First-principles data

Au2SnBr8 (space group C2/m)
functional: rev-vdW-DF2
net magnetization: 0.00 μB/atom

SrScO3 (space group Pnma)
functional: DFT (PBE)
net magnetization: 0.20 μB/atom

MnTiO4 (space group I41/a)
functional: r2SCAN+U
remark: the magnetic order is undecided
net magnetization: 0.00 μB/atom

Li3Y2AsP2 (space group R3m)
functional: DFT (r2SCAN)
net magnetization: 0.00 μB/atom

Te5O4F22 (space group I4/mmm)
functional: r2SCAN+rVV10
net magnetization: 0.00 μB/atom

CsBaLuCl6 (space group P312)
functional: DFT (PBE)
net magnetization: 0.00 μB/atom

Y2Zn2Ge2Te (space group R-3m)
functional: DFT (PBE)
net magnetization: 0.00 μB/atom

Sr2Sb2O2S3 (space group C2/c)
functional: DFT (r2SCAN)
net magnetization: 0.00 μB/atom

NaBiHf2O6 (space group C2/m)
functional: DFT (r2SCAN)
net magnetization: 0.00 μB/atom

L21 Fe2VAl
functional: DFT (PBE)
net magnetization: 0.00 μB/atom

TlNiCl3 (space group R-3m)
functional: r2SCAN+rVV10
net magnetization: 0.00 μB/atom

TiCo2Pd (space group P4/mmm)
functional: DFT (r2SCAN)
net magnetization: 0.45 μB/atom

CaVHO2 (space group C2/c)
functional: DFT (r2SCAN)
net magnetization: 0.00 μB/atom

Pd2PtCu (space group P4/mmm)
functional: DFT (r2SCAN)
net magnetization: 0.00 μB/atom

CeMnNi4 (space group F-43m)
functional: DFT (r2SCAN)
net magnetization: 0.84 μB/atom
measured: saturation moment per atom = 0.8233 μB (cubic MgCu4Sn-type, 2 K, magnetization)

TiAlSi (space group Cmcm)
functional: DFT (r2SCAN)
net magnetization: 0.00 μB/atom

delafossite AgScO2 (space group R-3m)
functional: r2SCANh
net magnetization: 0.00 μB/atom

SrMnP (space group P4/nmm)
functional: r2SCAN+rVV10
net magnetization: 0.00 μB/atom

LiBH4 (space group Cc)
functional: DFT (r2SCAN)
net magnetization: 0.00 μB/atom

MnCO3·2H2O (space group C2/c)
functional: r2SCAN+U+rVV10
net magnetization: 0.00 μB/atom

Mn4Ni5As4 (space group P-43m)
functional: DFT (r2SCAN)
net magnetization: 1.25 μB/atom

SrAl2Se4 (space group I-4)
functional: r2SCAN+rVV10
net magnetization: 0.00 μB/atom

LuCuSn (space group P63mc)
functional: DFT (PBE)
net magnetization: 0.00 μB/atom

Na2NiMn4Cl13 (space group P-1)
functional: r2SCAN+U
remark: the magnetic order is undecided
net magnetization: 0.85 μB/atom

CsCl-type YPd
functional: DFT (r2SCAN)
net magnetization: 0.00 μB/atom

Cs3Sn3Bi (space group P63)
functional: r2SCAN+rVV10
net magnetization: 0.00 μB/atom

ilmenite-type ZnSiO3 (space group R-3)
functional: hybrid DFT (HSE06)
net magnetization: 0.00 μB/atom

Li6SrON2 (space group R-3m)
functional: DFT (r2SCAN)
net magnetization: 0.00 μB/atom

Zr4Ge3As (space group Pm-3m)
functional: DFT (PBE)
net magnetization: 0.00 μB/atom

CrV3O6 (space group Ia-3)
functional: DFT (r2SCAN)
net magnetization: 0.00 μB/atom

CuCdBS3 (space group P1)
functional: HSEsol
net magnetization: 0.00 μB/atom

Gd2Co3As (space group R-3m)
functional: DFT (r2SCAN)
net magnetization: 0.00 μB/atom